Computed values

## Hg2SeS in P-4m2
LDA results
cell volume per atom: 26.4 Å³ per atom

## CoCrFeO4 in Imma
PBE results
remark: not the ground state
cell volume per atom: 10.1 Å³ per atom

## MgCdZn2S4 in P3m1
PBEsol results
cell volume per atom: 21.4 Å³ per atom

## TaNSe in P4/nmm
r2SCAN results
cell volume per atom: 13.9 Å³ per atom

## Na2LiBi3S6 in C2/m
r2SCAN results
cell volume per atom: 23.2 Å³ per atom

## Ti7CrCN3 in C2
PBE results
cell volume per atom: 12.6 Å³ per atom

## 2H-SnS2 in P-3m1
PBE+D3(BJ) results
cell volume per atom: 22.5 Å³ per atom

## CoAs2 in P2_1/c
SevenNet-l3i5 (machine-learned potential) results
cell volume per atom: 15.8 Å³ per atom
measured: volume = 15.42 Å³/atom (diffraction)